Calculated properties

[optB86b-vdW] SnGeSi4 in I-4m2, tetragonal: calculated energy band gap = 0.30 eV
[HSE06@PBE] wurtzite AlAs in P63mc: calculated energy band gap = 2.36 eV; vs experimental value: AlAs (F-43m): band gap = 2.16 eV (approximate)
[HISS+SOC] Ba3Lu2O6 in I4/mmm, (101) surface, 8.4 Å film: calculated energy band gap = 4.40 eV
[r2SCAN+rVV10] ScRhCoIn in F-43m, (110) surface, 6.6 Å film: calculated energy band gap = 0.00 eV
[HSE06] ScRuSi in P-62m, hexagonal: calculated energy band gap = 0.00 eV; vs experimental value: ScRuSi (Pnma): band gap = 0 eV (a metal, no gap)
[r2SCAN] BeHgZn3Te5 in Imm2, orthorhombic, (100)-oriented surface, 8.5 Å film: calculated energy band gap = 1.55 eV
[HSE03] Sr2SnPbH12 in R-3, rhombohedral: calculated energy band gap = 0.76 eV
[BLYP+D3(BJ)] MgCdTe2 in Pmc21, (110) surface, 15.8 Å film: calculated energy band gap = 1.85 eV
[r2SCAN+D3(BJ)-ATM] HfGa2Al3 in P-4m2, tetragonal: calculated energy band gap = 0.00 eV
[HSE06+D3(BJ)] HfSn2S6 in C2/m, monoclinic: calculated energy band gap = 1.59 eV
[PBEsol] Ba2HgAsP in Cmc2_1, orthorhombic: calculated energy band gap = 0.16 eV
[HSE12] BaCuSn3 in I4mm, tetragonal, (100)-oriented surface, 9.8 Å film: calculated energy band gap = 0.00 eV